1. rock-salt CdTe in Fm-3m, -0.75% biaxial strain in the (111) plane: PET-MAD-S 1.6 (machine-learned potential) volume 28 Å³ per atom [observed: unstrained CdTe (F-43m): volume 34.01 Å³/atom (diffraction)]
2. ScIn3C3 in P63/mmc: SG4 volume 15 Å³ per atom
3. C15 CaRh2: DFT (LDA) volume 17 Å³ per atom
4. Na2CaGe in Fm-3m: OFR2 volume 23 Å³ per atom
5. Sc2C3N6 in R-3c, pressurized to 10 GPa: PET-OMAD-S (machine-learned potential) volume 12 Å³ per atom
6. SrBiFeNbO6 in R3, -0.75% biaxial strain in the (0001) plane: SevenNet-l3i5 (machine-learned potential) volume 14 Å³ per atom
7. TiW3Si2C6 in P3m1: DFT-r2SCAN volume 12 Å³ per atom
8. Ta2Nb2MoP5 in P-6m2, uniaxial strain ε = -0.75% along [11-20]: DFT-r2SCAN volume 16 Å³ per atom
9. ZrS2 in P63mc, (0001) biaxial strain, ε = -0.5%: r2SCAN+rVV10 volume 23 Å³ per atom
10. AlAu5P in P4/mmm: DFT-r2SCAN volume 18 Å³ per atom
11. Kr in Im-3m, pressurized to 2 GPa: HSE06+D3 volume 39 Å³ per atom
12. Al5As3Se3 in Pmm2, pressurized to 1 GPa: DFT-PBEsol volume 23 Å³ per atom
13. AlS in I4/mmm: PET-OMat-S (machine-learned potential) volume 18 Å³ per atom
14. Nb6Re7 in R-3m: DFT-HSE06 volume 17 Å³ per atom
15. CsBaP in F-43m: BLYP volume 45 Å³ per atom
16. MgMnRu2 in R-3m: DFT-r2SCAN volume 14 Å³ per atom
17. Ga3B3As4Sb2 in P3m1, (0001) biaxial strain, ε = -2.4%: GAM volume 20 Å³ per atom
18. alpha-cristobalite GeO2 in P41212: DFT-PBEsol volume 15 Å³ per atom [observed: GeO2 (P42/mnm): volume 9.26 Å³/atom (diffraction)]
19. VW in Pm-3m: DFT-r2SCAN volume 14 Å³ per atom
20. Pb2HgSnTeSe3 in Pm, pressurized to 1.5 GPa: DFT-r2SCAN volume 28 Å³ per atom
21. half-Heusler MgCuSb, (001) biaxial strain, ε = +1.5%: DFT-r2SCAN volume 20 Å³ per atom [observed: unstrained MgCuSb (F-43m): volume 19.55 Å³/atom (diffraction)]
22. Lu3AlO6 in Cmc21, +1.2% biaxial strain in the (100) plane: PET-OMAD-S (machine-learned potential) volume 13 Å³ per atom
23. Hf2Co6B in Fm-3m: vdW-DF2 volume 13 Å³ per atom
24. CoPS in Pmn21: PET-OMat-S (machine-learned potential) volume 14 Å³ per atom
25. HfAl3C2N2 in C2/m: HISS volume 10 Å³ per atom
26. Y3Ni3Mg2N2 in R-3m: PET-OMat-S (machine-learned potential) volume 17 Å³ per atom
27. FeRh2Ga3 in P4/mmm: PET-OMat-S (machine-learned potential) volume 13 Å³ per atom
28. LaRuIrAsP in C222: DFT-PBEsol volume 18 Å³ per atom
29. InAl2 in P-3m1, (0001) biaxial strain, ε = -2%: WC volume 19 Å³ per atom
30. PtCo4Ni in P3m1: DFT-PBEsol volume 11 Å³ per atom
31. In3Al2Sb2As3 in Imm2, +1% biaxial strain in the (010) plane: DFT-r2SCAN volume 29 Å³ per atom
32. Ti2Nb3Ru5 in P4/mmm: DFT-HSE06 volume 15 Å³ per atom